tetragonal Co₂ThAs₂ (100) surface (P4/nmm), 6.2 Å thick film / DFT (r2SCAN) (remark: doubtful) / workfunction 3.8 eV
orthorhombic ordered Mg₀.₂₅Cd₀.₂₅Zn₀.₅O (010) surface (Amm2), 11.8 Å thick film / DFT-PBEsol / workfunction 5.5 eV
Fe (Fm-3m), (111) surface, 7.9 Å film / DFT-PBE (remark: doubtful) / workfunction 5.1 eV; vs measured: Fe (bcc, Im-3m): work function 4.81 eV (single crystal, (111) face, photoemission)
orthorhombic NiTiGeSi (100) surface (Pmn2₁), 3.9 Å thick film / BLYP / workfunction 4.0 eV
NiGe, (001) film, about 9 Å thick, with Al for the outermost Ge / DFT-PBE / workfunction 4.0 eV
layered lithium cobalt dioxide (112̄0) surface (R3̄m), 4.3 Å thick film / DFT (LDA) / workfunction 4.3 eV; vs measured: LiCoO2 (R-3m): work function 4.36 eV (p-type)
rhombohedral CuCoTi₂Sb₂ (112̄0) surface (R3m), 4.2 Å thick film / DFT-PBEsol / workfunction 4.3 eV
zinc-blende gallium bismide (110) surface, 13.4 Å thick film / RPBE / workfunction 3.9 eV
monoclinic NiCoMn₂P₂ (010) surface (P2₁/m), 3.4 Å thick film / DFT-PBEsol / workfunction 4.6 eV
orthorhombic MoW₂Ge₂Si₄ (100) surface (Fmm2), 6.9 Å thick film / DFT (r2SCAN) / workfunction 4.3 eV
monoclinic PdCo (001) surface (C2/m), 17.5 Å thick film / BLYP / workfunction 4.4 eV
ordered Zr₀.₅Ti₀.₅Se₂, 2D slab / DFT-PBE / workfunction 5.3 eV
monoclinic ZrHf₅N₆ (100) surface (C2/m), 20.3 Å thick film / rev-vdW-DF2 / workfunction 2.6 eV
V₂CAs MAX phase (112̄0) surface, 7.7 Å thick film / DFT (r2SCAN) / workfunction 4.6 eV
NiAs-type titanium monosulphide (101̄0) surface, 11.1 Å thick film / DFT-PBEsol / workfunction 4.0 eV
monoclinic FeNb₄Se₈ (C2/m), 2D slab, 2 layers thick / PBE+D3(BJ) (remark: doubtful) / workfunction 5.4 eV
cubic Tl₃Gd (111) surface (Pm3̄m), 5.5 Å thick film / DFT-PBEsol / workfunction 3.6 eV
cubic GaRhLi₂ (110) surface (F4̄3m), 8.4 Å thick film / DFT (r2SCAN) / workfunction 3.6 eV
tetragonal tungsten digermanide (WGe₂) (I4/mmm), (001) face, 16.6 Å thick film / DFT-PBE / workfunction 4.5 eV
hcp Al (P63/mmc), (0001) surface, 4.7 Å film / WC / workfunction 4.2 eV; vs measured: Al (Fm-3m): work function 4.2 eV (approximate)
orthorhombic titanium(III) oxide chloride (TiOCl) (Pmmn), 2D slab, layer count 1 / DFT (r2SCAN) (remark: doubtful) / workfunction 5.1 eV
hexagonal close-packed yttrium (0001) surface, 11.1 Å thick film / DFT (LDA) / workfunction 2.7 eV; vs measured: Y (P63/mmc): work function 3.1 eV (photoelectric measurement)
Fe2CoNi (P4/mmm), (110) surface, 4.1 Å film / AM05 (remark: doubtful: the cells may differ in a second way, such as a distortion that only some of them made, so their differences needn't come from the stated change) / workfunction 4.5 eV
MnP-type palladium monosilicide (001) surface (Pnma), 12.4 Å thick film / rev-vdW-DF2 / workfunction 4.6 eV